When the (010) face of Y2ScZr3N6 (C2/m) (9.8 Å film) is calculated with DFT (r2SCAN), the DOS within ~0.2 eV of E_F is 0.451 states/eV per atom. When vanadium replacing W (next to 2 S and 4 Se) in TaW3S5Se3 (Pm) (1 in 6) is calculated with HSE06+D3(BJ), the substitutional energy is -0.29 eV. We ran MACE-MPA-0 (machine-learned potential) on CaZrIr2Al (I-4m2) and found that its lowest ω_opt(Γ) (< 0 if imaginary) is 82.10 cm-1. We ran hybrid DFT (HSE06) on the (100) face of LiAuS2 (C2/m) (10.1 Å film) and found that its calculated direct gap E_g,dir is 2.074 eV. When the (10-11) face of strontium titanate (R-3) (17.8 Å film) is calculated with r²SCAN+D3(BJ), the IP is 4.65 eV. Experimentally, SrTiO3 (cubic perovskite, Pm-3m) has an ionisation energy of 7.5 eV ((001) face, photoelectron spectroscopy). When V_F^0 (site 2 of 6) in a sheet of MnAs2F12 (45-atom cell) is calculated with LDA+U (remark: doubtful), the IP is 8.24 eV. We ran HSEsol on the (110) face of Ge5Si (C2/m) (7.6 Å film, hydrogen-capped) and found that its calculated direct gap E_g,dir is 2.476 eV. We ran hybrid DFT (HSE06) on the (10-10) surface of Y3CoAl3Sn2 (P-62m) (12.4 Å film) and found that its DOS within ~0.2 eV of E_F is 0.416 states/eV per atom. When the (010) surface of MnOF2 (P21/c) (7.4 Å film) is calculated with DFT (r2SCAN), the total magnetic moment per atom is 1.00 μB per atom. When V_Sc^0 in ScSnO2 (R-3m) (28-atom cell) is calculated with DFT (LDA), the DOS within ~0.4 eV of E_F is 0.168 states/eV per atom. When Co2Ag2CuRu (C2/m) is calculated with r²SCAN+rVV10, the total magnetic moment per atom is 0.92 μB per atom. When a neutral Zn vacancy (next to 1 Hf, 1 Ni and 12 Zn) in HfNiZn11 (P-1) (26-atom cell) is calculated with DFT (r2SCAN), the average outward displacement of the defect's nearest neighbors is -0.021 Å and the maximum change in position of a host atom is 0.183 Å. When the (100) face of ScZrSi (P4/nmm) (8.0 Å film) is calculated with SOGGA (remark: doubtful: it includes the strain energy of another functional's geometry), the surface energy σ is 1.73 J m⁻². When TiCo4Ge6 (I-42m) is calculated with MACE-MPA-0 (machine-learned potential), the G_H is 60.65 GPa, the polycrystalline Young's modulus (Hill) is 160.8 GPa, the elastic stiffness constant C11 is 254.1 GPa, the elastic stiffness constant C12 is 90.78 GPa, the elastic stiffness constant C13 is 111.6 GPa and the elastic stiffness constant C33 is 245.2 GPa. When La_i^0 in LaTa3O9 (Pnma) (52-atom cell, from the pure elements) is calculated with SevenNet-l3i5 (machine-learned potential), the formation energy is -0.33 eV. When the (010) face of CoPt3Ni2 (Cmmm) (11.4 Å film) is calculated with DFT (PBEsol), the total magnetic moment per atom is 0.75 μB per atom.